vdW-DF-cx run on hexagonal BCIr₂ (P6̄m2, no. 187) (remark: doubtful: it includes the strain energy of another functional's geometry) finished: formation energy = 0.44 eV per atom
MACE-MPA-0 (machine-learned potential) run on rhombohedral AlAsIn₄P₄ (R3m, no. 160) finished: volume = 25.9 Å³ per atom
DFT-PBEsol run on trigonal Al₁₀TiW (P312, no. 149) finished: formation energy = -0.17 eV per atom
PET-OMAD-S (machine-learned potential) run on orthorhombic Ag₂Se₃Sn (Cmc2₁, no. 36), under biaxial strain of -4.5% in the (001) plane, other dimensions fixed finished: energy relative to the unstrained cell = 36.06 meV/atom, mean in-plane stress, positive in tension = -4.697 GPa
optB88-vdW+U run on monoclinic C₁₄H₂₄CoN₂O₁₅As₄ (C2/c, no. 15) finished: electron effective mass = 5.04 electron masses
DFT-HSE06 run on LuTaO4 (Cmc21) finished: calculated band gap = 5.06 eV
EAM (force field) run on TiCu2Al (Fm-3m), -1.2% biaxial strain in the (111) plane finished: volume = 14.2 Å³ per atom; vs expt.: unstrained TiCu2Al (Fm-3m): volume 13.66 Å³/atom (diffraction)
r2SCAN0 run on tetragonal Li₅PSe (P4/mmm, no. 123) finished: calculated smallest direct gap = 3.772 eV
PBEsol+U run on MgMnMo2O8 (P2), -0.5% biaxial strain in the (010) plane finished: largest spin moment on one atom = 4.536 μB
DFT-PBEsol run on Ca3WO6 (Fm-3m), at 3 GPa finished: calculated smallest direct gap = 2.829 eV
PBEsol+DMFT run on cubic Cu₃V (Pm3̄m, no. 221) finished: largest lasting moment of a d shell in the paramagnet = 3.013 μB, largest instantaneous moment of a d shell = 3.273 μB
PET-MAD-S 1.6 (machine-learned potential) run on tetragonal BaCl₄Sn (P4/mmm, no. 123) (remark: without LO-TO splitting) finished: highest zone-center phonon = 208 cm⁻¹
DFT-PBEsol run on cubic MgO₂Sc₆Zn (Fm3̄m, no. 225), +1.6% (110) biaxial strain finished: density of states within about 0.2 eV of the Fermi level = 0.491 states/eV per atom, energy relative to the unstrained cell = 5.847 meV/atom, mean in-plane stress, positive in tension = 3.387 GPa
r2SCAN+D3(BJ) run on monoclinic C₁₈H₁₀Te₂ (P2₁/c, no. 14) finished: calculated smallest direct gap = 2.220 eV
SCAN run on tetragonal AlIrLiNb (P4/nmm, no. 129) finished: density of states within about 0.4 eV of the Fermi level = 0.518 states/eV per atom
DFT-HSE06 run on monoclinic ordered Ge₁.₅Si₁.₅N₄ (C2, no. 5), in the unit cell of Sn₃Si₃N₈ finished: calculated smallest direct gap = 2.918 eV
MACE-MPA-0 (machine-learned potential) run on tetragonal ordered Mg₀.₂₅Zn₀.₇₅Co (P4/mmm, no. 123) (remark: doubtful: it relaxed to a cell whose proportions differ from the given one's by over 8%) finished: shear modulus (Hill average) = 40.72 GPa, Young's modulus (Hill average) = 109.9 GPa, elastic constant C11 = 157.2 GPa, elastic constant C12 = 115.5 GPa, elastic constant C13 = 113.5 GPa, elastic constant C33 = 121.8 GPa
vdW-DF2 run on RbCrTeO6 (P312) finished: largest spin moment on one atom = 0.986 μB, magnetocrystalline anisotropy (positive for an easy axis) = -0.008 meV/atom, magnetocrystalline anisotropy per volume (positive for an easy axis) = -0.079 MJ/m³, orbital moment of the most magnetic element = -0.004 μB
HSE06+D3(BJ) run on triclinic C₁₄H₂₂CuN₄ (P1̄, no. 2), at p = 0.5 GPa (remark: doubtful: the cell isn't fully relaxed) finished: hole mass (harmonic mean over directions) = 8.601 m_e, largest spin moment on one atom = 0.688 μB
DFT (LDA) run on cubic AsRh₄Sb₃Ti₄ (P4̄3m, no. 215) finished: median energy of the optical transitions = 2.876 eV
DFT-HSE06 run on trigonal AgAuNiSb (P3m1, no. 156) finished: density of states within about 0.2 eV of the Fermi level = 0.334 states/eV per atom, mean Fermi velocity = 7.357 10⁵ m/s
DFT-r2SCAN run on MnNi2 (C2/m), +2.25% uniaxial strain along [010], other dimensions held finished: density of states within about 0.4 eV of the Fermi level = 1.029 states/eV per atom, largest spin moment on one atom = 3.684 μB
CHGNet 0.3.0 (machine-learned potential) run on monoclinic As₂BaO₈V (C2/m, no. 12), -0.5% (001) biaxial strain finished: energy relative to the unstrained cell = 0.200 meV/atom, mean in-plane stress, positive in tension = -0.423 GPa
DFT-PBEsol run on orthorhombic GaMgNiO₄ (Imma, no. 74), under biaxial strain of +1% in the (100) plane, other dimensions fixed finished: magnetic moment = 0.14 μB per atom